First-principles data

With HSE06 hybrid DFT, we obtain for Tl3NbSe4 (thallium niobium selenide) (No. 217) a calculated band gap of 2.61 eV.
Calculations on Sr2HgWO6 (strontium mercury tungsten oxide) (No. 14) with HSE06 hybrid DFT yield a calculated band gap of 3.18 eV.
Calculations on lithium hexaboride (No. 216) with DFT (PBE) yield a calculated band gap of 0.75 eV.
With HSE06 hybrid DFT, we obtain for TaTiTeI7 (No. 3) a calculated band gap of 0.47 eV.
With r²SCAN+U, we obtain for Ba4MnNbO9 (barium manganese niobium oxide) (No. 3) a calculated band gap of 1.13 eV.
Calculations on SnRb2Sb2Se6 (No. 147) with HSE06 hybrid DFT yield a calculated band gap of 1.32 eV.
With an optimally tuned hybrid with spin-orbit coupling, we obtain for Cs3V2O5F4 (P1) a calculated band gap of 6.04 eV.
With HSEsol, we obtain for zinc-blende calcium monotelluride a calculated band gap of 3.77 eV. When CaTe (Fm-3m) is measured, the optical gap is 4.1 eV.
Calculations on Mg3SiS4Br2 (No. 2) with r2SCAN meta-GGA yield a calculated band gap of 3.69 eV.
With r²SCANh, we obtain for Mg4N2Se (No. 166) a calculated band gap of 1.84 eV.
Calculations on CdSO3 (P21/c) with r2SCAN meta-GGA yield a calculated band gap of 3.93 eV.
With HSE06 hybrid DFT, we obtain for Sr2RhOsO6 (I4/m) a calculated band gap of 1.10 eV.
Calculations on GdTh2Si6 (gadolinium thorium silicide) (No. 191) with r2SCAN meta-GGA yield a calculated band gap of 0.00 eV.
With r2SCAN meta-GGA, we obtain for γ-VH2 (Fm-3m) (no spin) a calculated band gap of 0.00 eV.
With r²SCAN+rVV10, we obtain for Ra4PbTe5 (radium lead telluride) (No. 139) a calculated band gap of 1.64 eV.
With HSE06 hybrid DFT, we obtain for RbYTe5 (rubidium yttrium telluride) (No. 100) a calculated band gap of 0.79 eV.